We ran r2SCAN, Reuss's bound at 300 K on N5Ta4 [I4/m, no. 87] and found that its Reuss bulk modulus at 300 K by r2SCAN is 300.1 GPa.

We ran r2SCAN, Reuss's bound at 300 K on monoclinic AlNbO4 [C2/m, no. 12] and found that its Reuss bulk modulus at 300 K by r2SCAN is 187.2 GPa.

When Mg2Co5B4 [Pbam] is calculated with r2SCAN, Reuss's bound at 300 K, the Reuss bulk modulus at 300 K by r2SCAN is 196.4 GPa.

We ran r2SCAN, Reuss's bound at 300 K on B4Co3Mn [Pm, no. 6] and found that its Reuss bulk modulus at 300 K by r2SCAN is 247.7 GPa.

We ran r2SCAN, Reuss's bound at 300 K on Ruddlesden–Popper Ba3O7Zr2 and found that its Reuss bulk modulus at 300 K by r2SCAN is 124.2 GPa.

When C4HfTa3 [Pm-3m, no. 221] is calculated with r2SCAN, Reuss's bound at 300 K, the Reuss bulk modulus at 300 K by r2SCAN is 305.9 GPa.

We ran r2SCAN, Reuss's bound at 300 K on C2CaRu2 [Fddd, no. 70] and found that its Reuss bulk modulus at 300 K by r2SCAN is 197.3 GPa.

We ran r2SCAN, Reuss's bound at 300 K on Sc5Co4Ag [P4/mmm] and found that its Reuss bulk modulus at 300 K by r2SCAN is 90.5 GPa.

When chalcopyrite As2CdSi [I-42d, no. 122] is calculated with r2SCAN, Reuss's bound at 300 K, the Reuss bulk modulus at 300 K by r2SCAN is 66.4 GPa.

We ran r2SCAN, Reuss's bound at 300 K on Ba2LiO6Os [Fm-3m, no. 225] and found that its Reuss bulk modulus at 300 K by r2SCAN is 85.5 GPa.

We ran r2SCAN, Reuss's bound at 300 K on OTi3Zn2 [P4_132, no. 213] and found that its Reuss bulk modulus at 300 K by r2SCAN is 146.9 GPa.

We ran r2SCAN, Reuss's bound at 300 K on Ca3In2O6 [Pmc21] and found that its Reuss bulk modulus at 300 K by r2SCAN is 117.6 GPa.

When C4HfZr4 [I4/m, no. 87] is calculated with r2SCAN, Reuss's bound at 300 K, the Reuss bulk modulus at 300 K by r2SCAN is 185.2 GPa.

We ran r2SCAN, Reuss's bound at 300 K on AlNY3 [Pm-3m, no. 221] and found that its Reuss bulk modulus at 300 K by r2SCAN is 90.0 GPa.

When FeOsSi2 [P2_1, no. 4] is calculated with r2SCAN, Reuss's bound at 300 K, the Reuss bulk modulus at 300 K by r2SCAN is 209.3 GPa.

We ran r2SCAN, Reuss's bound at 300 K on Ga2GeS [I-42d, no. 122] and found that its Reuss bulk modulus at 300 K by r2SCAN is 62.2 GPa.

We ran r2SCAN, Reuss's bound at 300 K on Al3O7SmSr [Cmm2, no. 35] and found that its Reuss bulk modulus at 300 K by r2SCAN is 114.8 GPa.

When Zr6Co16Ge7 [Fm-3m] is calculated with r2SCAN, Reuss's bound at 300 K, the Reuss bulk modulus at 300 K by r2SCAN is 164.4 GPa.

When ordered Mg0.8Zn0.2Se [Cmc2_1, no. 36] is calculated with r2SCAN, Reuss's bound at 300 K, the Reuss bulk modulus at 300 K by r2SCAN is 50.9 GPa.

We ran r2SCAN, Reuss's bound at 300 K on Cu4YZn8 [I4/mmm, no. 139] and found that its Reuss bulk modulus at 300 K by r2SCAN is 101.8 GPa.

Experiment gives Cr2AlC (P63/mmc) a bulk modulus of 166 GPa (compression in a diamond-anvil cell). When Cr2AlC MAX phase [P63/mmc] is calculated with r2SCAN, Reuss's bound at 300 K, the Reuss bulk modulus at 300 K by r2SCAN is 152.7 GPa.

When Ca2Ni3O8 [C2/m, no. 12] is calculated with r2SCAN, Reuss's bound at 300 K, the Reuss bulk modulus at 300 K by r2SCAN is 140.4 GPa.

We ran r2SCAN, Reuss's bound at 300 K on InSb2Ti5 [I4/mcm, no. 140] and found that its Reuss bulk modulus at 300 K by r2SCAN is 114.7 GPa.

We ran r2SCAN, Reuss's bound at 300 K on inverse perovskite Ba3OSi and found that its Reuss bulk modulus at 300 K by r2SCAN is 38.6 GPa.